TiIr2Ga in I4/mmm
functional: DFT (LDA)
calculated VBM–CBM gap: 0.0 eV

NaSnP (sodium tin phosphide) in P63mc
functional: HSE06+D3(BJ)
calculated VBM–CBM gap: 1.1 eV
expt.: optical gap = 0.95 eV (from a Tauc plot for an indirect gap, at an unstated temperature, by diffuse reflectance)

Ag2ZnSiS4 in Pc, +3% biaxial strain in the (010) plane, other dimensions held
functional: DFT (LDA)
calculated VBM–CBM gap: 1.3 eV
expt.: unstrained Ag2ZnSiS4 (Pc): optical gap = 3.28 eV

AtIPb in Cm
functional: DFT-HSE06
calculated VBM–CBM gap: 2.5 eV

FGdSe in P4/nmm
functional: PBEsol+U
calculated VBM–CBM gap: 0.6 eV

AsScSe3 in P21/m
functional: DFT-HSE06
calculated VBM–CBM gap: 1.2 eV

Al4At4SeTe3 in P1
functional: r2SCAN+D4
calculated VBM–CBM gap: 1.5 eV

ScAl2N3 (scandium aluminum nitride) in I-4m2
functional: TPSS
calculated VBM–CBM gap: 2.4 eV

Ge3Si2 in R-3m, +4.5% biaxial strain in the (0001) plane
functional: SCAN
calculated VBM–CBM gap: 0.0 eV
expt.: Si0.4Ge0.6 (alloy, amorphous): optical gap = 1.53 eV (film, hydrogenated (about 10 at.% H), E04 gap (absorption 10^4 cm-1), photothermal deflection spectroscopy)

Sn-Pb compound Sn4Pb in I4/m
functional: optB88-vdW
calculated VBM–CBM gap: 0.0 eV

Mg4PtCuGe2 (magnesium platinum copper germanide) in P-6m2
functional: DFT-HSE06
calculated VBM–CBM gap: 0.0 eV

ScTaO2 (scandium tantalum oxide) in R3m, lattice fixed to that of ScTaN2
functional: DFT-HSE06
calculated VBM–CBM gap: 0.0 eV